Simulation summary

crystal  symmetry  case  expt.  functional  remark  result
SbBN2  P-3m1, #164  uniaxially strained by +1.5% along [0001]  -  HSE06@PBE  -  theoretical smallest valence-to-conduction band gap at the same k-point 2.708 eV
K2CuBiBr6  Fm-3m  at 1 GPa  -  RPBE  -  atomic volume 34 Å^3/atom
InBN2  R3m, #160  -  -  DFT-PBE  -  hole effective mass (harmonic mean over directions) 0.308 m₀
CsCl-type CoHf  -  -  volume = 15.84 Å³/atom (diffraction)  DFT-PBEsol  not the ground state  atomic volume 15 Å^3/atom
wurtzite AlP  P63mc  -  AlP (zincblende, F-43m): Knoop hardness = 500 kgf/mm²  DFT (LDA)  -  C33 178.5 GPa; C44 36.90 GPa; Poisson's ratio (Hill) 0.284; Vickers hardness H_V from an empirical formula 6.869 GPa; longitudinal sound velocity v_l (polycrystalline) 7.938 km/s; v_t (polycrystal) 4.358 km/s
WNi2Al  Fm-3m  -  -  DFT-r2SCAN  -  C44 118.1 GPa; Poisson's ratio (Hill) 0.383
Mg5ZnO6  Cmmm, #65  P = 5 GPa  -  DFT-r2SCAN  -  theoretical smallest valence-to-conduction band gap at the same k-point 4.952 eV
NbMoN2  P3m1  at 2 GPa  -  MACE-MPA-0 (machine-learned potential)  -  atomic volume 12 Å^3/atom
gamma-gallium selenide  -  biaxially strained by -1% in the (0001) plane  unstrained GaSe (phase not stated): electron mass = 0.5 m_e (in the basal plane, indirect-gap conduction band minimum)  PBE+D3(BJ)  -  electron effective mass 0.12 m₀
Mo2Co3Pd3  Pmmm, #47  -  -  DFT-PBEsol  -  density 11.03 g/cm^3; average nearest-neighbour interatomic distance 2.572 Å; length of lattice vector a 3.595 Å; unit-cell edge length b 3.847 Å; c 7.486 Å; average nearest-neighbor distance at the 12-coordinate Pd site 2.647 Å
Al3AgSn  Cm, #8  P = 10 GPa  -  DFT-PBEsol  -  theoretical electronic band gap 0.0 eV
Zr2N2O  P1  -  -  HSE06@PBE  -  theoretical smallest valence-to-conduction band gap at the same k-point 3.280 eV
h-BN  P63/mmc  -  band gap = 5.97 eV (h-BN, approximate)  PBE0  -  theoretical electronic band gap 5.5 eV
PbBi5  P-62m, #189  -  -  DFT-PBEsol  -  length of lattice vector a 6.099 Å; c 5.602 Å; density 11.52 g/cm^3; average nearest-neighbour interatomic distance 3.458 Å; d_min(Pb–first shell) 3.473 Å; longest Pb–neighbour distance in the first coordination sphere 3.521 Å
Sc3InAl2N6  P4mm, #99  biaxially strained by +0.8% in the (001) plane  -  PBE0  -  theoretical electronic band gap 2.3 eV
CoAuIn4  R-3m, #166  biaxially strained by -1.2% in the (10-10) plane  -  DFT-PBE  -  length of lattice vector a 4.564 Å; c 22.24 Å; density 8.990 g/cm^3; average nearest-neighbour interatomic distance 2.674 Å; d_min(In–first shell) 2.597 Å; longest In–neighbour distance in the first coordination sphere 3.220 Å
In4Ga2As3Sb3  Amm2, #38  -  -  DFT-PBE  -  heat of formation 0.0 eV atom⁻¹
RbAgGeF6  P3m1  -  -  DFT-PBE  -  atomic volume 17 Å^3/atom
Co  Im-3m  -  -  DFT-PBEsol  doubtful: the cell is unstable against strain in DFT  C11 202.9 GPa; C12 254.8 GPa; C44 153.3 GPa
In3GaN4  Pm  +1% biaxial strain in the (010) plane  -  GFN1-xTB (tight binding)  -  atomic volume 16 Å^3/atom
Sc2YN3  Immm  -  -  DFT (LDA)  -  atomic volume 12 Å^3/atom
vanadium disulfide (VS2)  P42/mnm, #136  -  -  DFT-r2SCAN  -  electronic density of states near the Fermi level (within about 0.2 eV) 0.729 states/eV per atom
indium monotelluride (InTe)  P63/mmc, #194  -  -  PBEsol+D3(BJ)  -  G_H 16.16 GPa; Hill-averaged Young's modulus 41.11 GPa; C11 56.49 GPa; C12 20.08 GPa; C13 16.13 GPa; C33 53.29 GPa
In4Sb3As  P3m1, #156  -  -  PET-MAD-S 1.6 (machine-learned potential)  -  heat of formation -0.2 eV atom⁻¹
pyrite-type palladium diselenide  -  uniaxially strained by -0.8% along [110]  -  PET-OMAD-S (machine-learned potential)  -  E_strained − E_unstrained 0.184 meV/atom; longitudinal stress in uniaxial tension (+) or compression (−) -0.398 GPa
SiGe11  P3m1, #156  -  -  GFN1-xTB (tight binding)  -  G_H 32.48 GPa; Hill-averaged Young's modulus 84.33 GPa; C11 117.9 GPa; C12 52.70 GPa; C13 39.52 GPa; C33 128.1 GPa
PrTiO2S  P4/mmm, #123  -  -  DFT-r2SCAN  not the ground state  electronic density of states near the Fermi level (within about 0.2 eV) 0.781 states/eV per atom; spin polarisation near the Fermi level 66.05 %; highest spin moment of any atom 2.172 Bohr magnetons
perovskite barium zirconium sulfide  -  biaxially strained by -3% in the (010) plane  -  CHGNet 0.3.0+D3(BJ) (machine-learned potential)  -  E_strained − E_unstrained 12.71 meV/atom; mean in-plane stress σ_∥ (positive = tensile) -2.763 GPa
CdI2-type titanium ditelluride  -  -  volume = 26.76 Å³/atom (diffraction)  MACE-MPA-0 (machine-learned potential)  -  atomic volume 28 Å^3/atom
Fe5Co2PtNi2  P4/mmm, #123  -  -  EAM (force field)  doubtful: it relaxed to a cell whose proportions differ from the given one's by over 8%  atomic volume 12 Å^3/atom
Ba3Pb3V4S16  C2/m, #12  -  -  DFT-HSE06  -  theoretical electronic band gap 1.7 eV
tin monoxide (SnO)  Cmce, #64  initial space group Cmc21  SnO (P4/nmm): band gap = 0.7 eV (indirect, approximate)  HSE06@PBE  -  theoretical electronic band gap 2.1 eV